We ran HSE on Pb₃MgSe₄ (lead magnesium selenide) (P4/mmm) and found that its enthalpy of formation is -0.7 eV per atom.
We ran r²SCAN on In3AlSb3As (Cm) (-0.5% uniaxial strain along [100]) and found that its min. optical phonon freq. at Γ (imag. as negative) is 48.41 1/cm.
We ran GGA-PBEsol on the Ba-Pt-Au-In compound BaPtAuIn (R3m) and found that its electronic DOS in a window of about ±0.2 eV centered on the Fermi energy is 0.484 states/eV per atom, its mean Fermi velocity ⟨vF⟩ is 6.338 10⁵ m/s, its arithmetic mean of the Voigt and Reuss shear moduli is 24.14 GPa, its VRH Young's modulus is 63.82 GPa, its C11 is 121.1 GPa and its C12 is 67.59 GPa.
We ran SCAN+rVV10 on SrBi₂O₆ (strontium bismuth oxide) (P3̄1m) and found that its atomic volume is 16 A^3/atom. When SrBi2O6 (P-31m) is measured, the volume is 15.77 Å³/atom (diffraction).
When Al₄Si₃GeP₄ (Cm) is calculated with r²SCAN, the atomic volume is 21 A^3/atom.
When CdB₂C₂ (Pnnm) is calculated with PET-OMat-S (machine-learned potential), the enthalpy of formation is 0.2 eV per atom.
When In₂Al₂PSbAs₂ (Pm) is calculated with MACE-MPA-0 (machine-learned potential), the atomic volume is 27 A^3/atom.
We ran r²SCAN on the Sr-Pt-Zn compound Sr₂Pt₃Zn (R3̄m) and found that its a-axis lattice constant is 5.688 angstrom, its lattice parameter c is 12.75 angstrom, its density is 11.52 g/cm3, its nearest-neighbor distance averaged over all atoms is 2.831 angstrom and its mean separation ⟨d⟩ between strontium and its 16 closest neighbors is 3.278 angstrom.
When the Co-Al compound Co₇Al (Fm3̄m) is calculated with PBEsol+SOC, the magnetic moment is 1.3 Bohr magnetons per atom.
When TiW₃CN₃ (P6̄m2) is calculated with PBEsol+DMFT, the calculated band gap is 0.0 eV.
When BaGa2O4 (Fd-3m) is calculated with r²SCAN, the calculated band gap is 2.1 eV.
When ordered BaGa₀.₅Al₀.₅ (R3m) ((0001) in-plane biaxial strain of +1.5%) is calculated with r²SCAN, the a-axis lattice constant is 4.564 angstrom, the lattice parameter c is 27.76 angstrom, the density is 3.694 g/cm3, the nearest-neighbor distance averaged over all atoms is 3.099 angstrom, the shortest Al–neighbor distance in the first coordination shell is 2.635 angstrom and the longest Al–neighbour distance in the first coordination sphere is 2.635 angstrom.